* Li4H3O3I (P21/m), on the lattice of Li4H3O3Br: GGA-PBE minimum optical phonon frequency ω_min at the Γ point (imaginary modes negative) 54.50 1/cm, mean electronic dielectric constant ε∞ 2.725, static refractive index n(0) averaged over directions 1.651
* LiH (Fm-3m), -2% biaxial strain in the (001) plane: PET-OMAD-S (machine-learned potential) volume per atom 8 A^3/atom [observed: unstrained LiH (Fm-3m): volume = 8.45 Å³/atom (diffraction)]